According to GGA-PBEsol, the point defect Sc_Hf in Ba3Hf2O7 (I4/mmm) (1 in 4) has a maximum local spin moment of 0.139 Bohr magnetons. At the PBEsol+U level, Na4NpO5 (I4/m) shows a maximum local spin moment of 1.014 Bohr magnetons. At the r²SCAN+D3(BJ)-ATM level, a (111)-oriented K2VBr6 surface (Fm-3m) (5.9 Å film) shows a maximum local spin moment of 1.171 Bohr magnetons. According to r²SCAN, Pt substituting for Si (site 4 of 5) in 15R-SiC (R3m) (1 in 35) (remark: doubtful) has a maximum local spin moment of 0.439 Bohr magnetons. According to DD-RSH-CAM, NaLiMn2Cl6 (R3) has a maximum local spin moment of 4.689 Bohr magnetons. According to HSE, TlAgMnSnBr6 (R3) has a maximum local spin moment of 4.569 Bohr magnetons and an E_mix (ref. Tl2MnSnBr6 and Ag2MnSnBr6, both R-3) of 20.27 meV atom⁻¹. At the LDA level, TiVO4 (Pmc2_1) shows a maximum local spin moment of 1.081 Bohr magnetons. According to r²SCAN, Fe substituting for Mn in quadruple perovskite CaCu3Mn4O12 (Im-3) (25% Fe) has a maximum local spin moment of 3.889 Bohr magnetons. According to rev-vdW-DF2+U, spinel GeCu2O4 (I41/amd) (remark: not the ground state) has a maximum local spin moment of 0.698 Bohr magnetons. In experiments on it, the ordered moment is 0.89 μB (for Cu, roughly, at 2 K, by neutron diffraction, on a powder). At the HSE level, Cs2UBr6 (dicesium uranium hexabromide) (Fm-3m) shows a maximum local spin moment of 2.064 Bohr magnetons. According to r²SCAN, Rb4IrO4 (C2/m) has a maximum local spin moment of 1.360 Bohr magnetons. According to r²SCAN, Nb substituting for Al (site 3 of 3) in Al4CO4 (Cmc21) (12.5% Nb) (remark: doubtful: differences from other cells or methods may come from unequal k-meshes, smearings or other settings) has a maximum local spin moment of 0.883 Bohr magnetons. At the GGA-PBEsol level, the (100) surface of BaCoO3 (Cmcm) (8.5 Å film) (remark: doubtful: the cells may be in different spin or electronic states, so their differences needn't come from the stated change) shows a maximum local spin moment of 1.643 Bohr magnetons. According to HSE, a (010) film of Ba3IrO6 (about 12 Å thick (on the ordered crystal's own axes), with S for the outermost O) has a maximum local spin moment of 1.381 Bohr magnetons. According to GGA-PBEsol, FrMnSb (P4/nmm) has a maximum local spin moment of 3.875 Bohr magnetons. At the BLYP+U level, HgCoC4N4Se4 (I-4) shows a maximum local spin moment of 2.724 Bohr magnetons. At the r²SCAN level, the point defect Ni_Fe in LiFeW2O8 (C2/c) (1 in 4) (remark: not the ground state) shows a maximum local spin moment of 4.023 Bohr magnetons. At the HSE level, a (001)-oriented orthorhombic yttrium nickelate perovskite surface (7.7 Å film) shows a maximum local spin moment of 1.052 Bohr magnetons. According to HISS, HgFeC4N4S4 (I-4) (remark: doubtful: the cell isn't fully relaxed) has a maximum local spin moment of 3.501 Bohr magnetons. At the vdW-DF2 level, MgMn2Cl6 (C2/m) (remark: not the ground state) shows a maximum local spin moment of 4.452 Bohr magnetons. At the r²SCAN level, a (010)-oriented ZnVO3 surface (Cmcm) (10.2 Å film) shows a maximum local spin moment of 0.803 Bohr magnetons. According to PBEsol+SOC, a (110)-oriented CoNiCu3Al5 surface (P4mm) (6.2 Å film) has a maximum local spin moment of 0.510 Bohr magnetons and a largest orbital moment magnitude on any atom of 0.031 Bohr magnetons. According to HSE12s, the (001) face of CuTa2O6 (copper(II) tantalate) (P-1) (5.9 Å film) (remark: not the ground state) has a maximum local spin moment of 0.841 Bohr magnetons. At the LDA+U level, Ba2NiF6 (P-3m1) shows a maximum local spin moment of 1.739 Bohr magnetons. Experimentally, Ba2NiF6 (tetragonal, I4/mmm) has an ordered moment of 1.9 μB (for Ni, 4.2 K). At the HSE level, KAgReBr6 (P312) shows a maximum local spin moment of 2.629 Bohr magnetons. According to HSE, the (11-20) surface of La2CoMnO6 (R-3) (10.9 Å film) has a maximum local spin moment of 2.857 Bohr magnetons. At the r²SCAN level, RbTbZnTe3 (Cmcm) (remark: not the ground state) shows a maximum local spin moment of 5.782 Bohr magnetons. According to LDA, the (110) surface of CrTaC2 (P4/mmm) (4.3 Å film) (remark: doubtful) has a maximum local spin moment of 0.001 Bohr magnetons. At the GGA-PBEsol level, a neutral In interstitial in MoZnInF6 (P312) (27-atom cell) shows a maximum local spin moment of 1.908 Bohr magnetons. At the mTASK level, MnWO4 (manganese tungsten oxide) (Cmcm) (remark: not the ground state) shows a maximum local spin moment of 4.687 Bohr magnetons. When MnWO4 (P2/c) is measured, the ordered moment is 4.42 μB (for Mn). According to HSE, a sheet of NiRe2O8 (P-3m1) (2 layers) has a maximum local spin moment of 1.751 Bohr magnetons. At the SCAN+rVV10 level, CaMg6VO8 (P4/mmm) shows a maximum local spin moment of 2.585 Bohr magnetons.